Computed values

crystal, space group, method, remark, net spin moment [μB/atom], experimental value
YIrB, Pbca, DFT (r2SCAN), -, 0.00, -
LaVS4, P-1, r2SCAN+rVV10, -, 0.00, -
CdTe, Pnnm, r2SCAN+rVV10, -, 0.00, -
CoTa2S6, P2_1/m, r2SCAN+rVV10, -, 0.00, -
CeMnNi4, F-43m, DFT (r2SCAN), -, 0.84, "saturation moment per atom = 0.8233 μB (cubic MgCu4Sn-type, 2 K, magnetization)"
V5O12, I-4, DFT (r2SCAN), the magnetic order is undecided, 0.06, -
Lu2Cu2O7, Fd-3m, r2SCAN+U, -, 0.18, -
Mn4Fe5, P-3m1, DFT (r2SCAN), -, 0.86, -